DFT results

According to LDA (VWN), TiVSi4 [Amm2] has a calculated band-gap energy of 0.00 eV.
Experimentally, CuInS1.5Se0.5 (alloy, I-42d) has a band gap of 1.3 eV (film, spray pyrolysis). According to PBE0, Cu2In2SeS3 [C2] has a calculated band-gap energy of 1.75 eV.
At the DFT-LDA level, HfSSe [#156] shows a calculated band-gap energy of 0.47 eV.
According to DFT (PBE), SnSi2Ge3 [P3m1] (-0.5% uniaxial strain along [0001]) has a calculated band-gap energy of 0.00 eV.
According to PBE+SOC, BaPb3S2Se2 [R-3m] (on the lattice of SrPb3S2Se2) has a calculated band-gap energy of 0.37 eV.
In the lab, AlAs (F-43m) shows a band gap of 2.16 eV (298 K). According to HSE06@PBE, wurtzite AlAs has a calculated band-gap energy of 2.36 eV.
Measurements on BN (F-43m) find a band gap of 6.1 eV (cubic). According to DFT (PBEsol), zinc-blende BN has a calculated band-gap energy of 4.28 eV.
According to GFN1-xTB (tight binding), Ge$_3$C [#156] (+2.4% (10$\bar{1}$0) biaxial strain, out-of-plane dimension fixed) has a calculated band-gap energy of 0.00 eV.
At the DFT (r2SCAN) level, VMnB$_2$ [#38] shows a calculated band-gap energy of 0.00 eV.
According to HSE06@PBE, K$_2$Se$_3$ [#36] ((010) plane strained biaxially by -2%) has a calculated band-gap energy of 1.36 eV.
At the r2SCAN+D3(BJ)-ATM level, InAl2Sb3 [P1] (+4.5% uniaxial strain along [001]) shows a calculated band-gap energy of 0.77 eV.
At the DFT (r2SCAN) level, BaSnO$_2$ [#28] (in the unit cell of PbSnO$_2$) shows a calculated band-gap energy of 2.30 eV.
Measurements on TiO2 (P42/mnm) find a band gap of 3.0 eV (rutile). At the HSE03 level, rutile TiO$_2$ [#136] shows a calculated band-gap energy of 2.97 eV.
Measurements on unstrained WP2 (Cmc21) find a band gap of 0 eV (a metal, no gap). At the DFT (PBEsol) level, WP2 [C2/m] (+2% biaxial strain in the (100) plane) shows a calculated band-gap energy of 0.00 eV.
According to DFT (PBEsol), a 2D sheet of HfSeO (under an in-plane biaxial strain of +2%) has a calculated band-gap energy of 1.28 eV.
Experiment gives Zr0.5Ti0.5O2 (alloy, Pbcn) a band gap of 3.65 eV (diffuse reflectance at room temperature). At the DFT (r2SCAN) level, ordered Zr$_{0.5}$Ti$_{0.5}$O$_2$ [#119] shows a calculated band-gap energy of 2.62 eV.
At the DFT (PBE) level, Mg3Zn2O5 [R-3m] (at 4 GPa) shows a calculated band-gap energy of 2.39 eV.
According to GLLB-SC, HfSiC$_2$ [#156] has a calculated band-gap energy of 1.85 eV.
When SnS1.25Se0.75 (alloy, P-3m1) is measured, the optical gap is 1.71 eV (300 K, piezoreflectance). According to PBEsol0, ordered SnS$_{1.25}$Se$_{0.75}$ [#8] (46% unlike-species pairs, Cm ordering) has a calculated band-gap energy of 2.06 eV.
At the DFT-LDA level, Na$_6$PBi [#187] ((0001) plane strained biaxially by +0.75%) shows a calculated band-gap energy of 0.00 eV.
At the RPBE level, ordered Nb$_{0.5}$Ta$_{0.5}$VSi$_2$ [#47] (in the unit cell of HfTaV$_2$Si$_4$) shows a calculated band-gap energy of 0.00 eV.
According to DFT (PBE), ordered CuSnAs$_{0.25}$P$_{0.75}$ [#215] has a calculated band-gap energy of 0.00 eV.
At the rSCAN level, ordered In$_{0.5}$Al$_{0.5}$YN$_2$ [#156] shows a calculated band-gap energy of 1.52 eV.
According to DFT (PBEsol), a 2D sheet of Sn$_2$ZnO$_3$ (under an in-plane biaxial strain of +4%) has a calculated band-gap energy of 2.10 eV.